Calculated properties

Q: What does revPBE give for BaIrO3 (Pm-3m)?
A: The net spin moment is 0.00 μ_B/atom.
In experiments on BaIrO3 (9-layer polytype, C2/m), the saturation moment per atom is 0.006 μB (5 K, magnetisation).

Task: estimate the HSE06+D3 result for dhcp La.
Answer: net spin moment 0.00 μ_B/atom

Task: estimate the BEEF-vdW result for α-Cr (remark: in its own antiferromagnetic order).
Answer: net spin moment 0.00 μ_B/atom

Q: What does r2SCANh give for B4 Mn3 (Immm, no. 71)?
A: The net spin moment is 1.12 μ_B/atom.

Task: estimate the r²SCAN result for A15 Nb3Ge (Pm-3n, no. 223).
Answer: net spin moment 0.14 μ_B/atom

Task: estimate the optB88-vdW result for Fe2 O4 Ti1 (Imma, no. 74).
Answer: net spin moment 0.02 μ_B/atom
Experimentally, Fe2 O4 Ti1 (spinel, Fd-3m) has a saturation moment per atom of 0.0514 μB.

Task: estimate the GGA-PBEsol result for K1 O10 V4 (Cmcm, no. 63).
Answer: net spin moment 0.00 μ_B/atom

Task: estimate the LDA result for marcasite-type CrSb2 (remark: in its own antiferromagnetic order).
Answer: net spin moment 0.00 μ_B/atom
In experiments on CrSb2 (I4/mcm), the saturation moment per atom is 0.4 μB (saturation moment).

Q: What does r2SCANh give for D03 Mn3Si?
A: The net spin moment is 0.80 μ_B/atom.

Task: estimate the r2SCANh result for B2 Fe2 O5 (P-1, no. 2) (remark: in its own antiferromagnetic order).
Answer: net spin moment 0.00 μ_B/atom

Q: What does LAK give for perovskite YFeO3 (remark: in its own antiferromagnetic order)?
A: The net spin moment is 0.00 μ_B/atom.

Task: estimate the vdW-DF-cx result for Cr2 O4 Si1 (Fddd, no. 70) (remark: in its own antiferromagnetic order).
Answer: net spin moment 0.00 μ_B/atom

Q: What does r2SCAN+rVV10 give for CsCl-type LuIr?
A: The net spin moment is 0.00 μ_B/atom.

Q: What does LAK give for YbB6 (Pm-3m)?
A: The net spin moment is 0.00 μ_B/atom.

Task: estimate the r2SCANh result for CuFeSe2 (P-42m) (remark: in its own antiferromagnetic order).
Answer: net spin moment 0.00 μ_B/atom

Q: What does r2SCAN+rVV10 give for L21 Pd2HfIn?
A: The net spin moment is 0.00 μ_B/atom.

Q: What does LAK give for C15 GdRh2?
A: The net spin moment is 2.32 μ_B/atom.
Experiment gives GdRh2 (Fd-3m) a saturation moment per atom of 2.27 μB (cubic Laves).

Q: What does B3LYP give for corundum-type Cr2O3 (remark: in its own antiferromagnetic order)?
A: The net spin moment is 0.00 μ_B/atom.

Task: estimate the BLYP result for Bi1 Eu1 O9 W2 (Pnma, no. 62).
Answer: net spin moment 0.46 μ_B/atom

Q: What does RPBE give for B4 Ce1 (P4/mbm, no. 127)?
A: The net spin moment is 0.00 μ_B/atom.

Q: What does PBE+D3 give for Bi2MnTe4 (R-3m) (remark: D3 may have made this false; in its own antiferromagnetic order)?
A: The net spin moment is 0.00 μ_B/atom.

Task: estimate the SCAN result for B20 MnSi (P213).
Answer: net spin moment 1.00 μ_B/atom
When it is measured, the saturation moment per atom is 0.2 μB (magnetization measurement).

Q: What does BEEF-vdW give for spinel HgCr2S4?
A: The net spin moment is 0.86 μ_B/atom.
As measured, HgCr2S4 (Fd-3m) has a saturation moment per atom of 0.8571 μB (2 K, SQUID magnetometry).

Task: estimate the r2SCAN+D4 result for tetragonal Mn2Sb (P4/nmm).
Answer: net spin moment 0.30 μ_B/atom
In experiments on Mn2Sb (P4/nmm), the saturation moment per atom is 0.627 μB (tetragonal).

Q: What does LAK give for Co2Al5 (P63/mmc)?
A: The net spin moment is 0.00 μ_B/atom.

Q: What does HSE06+D3 give for FeB-type LaSi?
A: The net spin moment is 0.00 μ_B/atom.

Q: What does SCAN give for B4 Mn1 (P2_1/c, no. 14) (remark: in its own antiferromagnetic order)?
A: The net spin moment is 0.00 μ_B/atom.

Q: What does PBE+U give for perovskite SmCrO3 (remark: in its own antiferromagnetic order; 4f moments left out)?
A: The net spin moment is 0.00 μ_B/atom.

Q: What does RPBE give for Ce1 Si1 (Pnma, no. 62)?
A: The net spin moment is 0.49 μ_B/atom.
Experiment gives it a saturation moment per atom of 0.875 μB (orthorhombic FeB-type, single crystal).

Task: estimate the optB86b-vdW result for α-Fe2O3 (R-3c, no. 167) (remark: in its own antiferromagnetic order).
Answer: net spin moment 0.00 μ_B/atom
In the lab, it shows a saturation moment per atom of 0.002 μB (α (hematite), in a saturating field, along perpendicular to [111], weak ferromagnetic moment of canted antiferromagnet).

Task: estimate the B3LYP result for B2 TiCo.
Answer: net spin moment 0.45 μ_B/atom

Q: What does vdW-DF3-opt2 give for Sc5 Sn3 (P6_3/mcm, no. 193)?
A: The net spin moment is 0.00 μ_B/atom.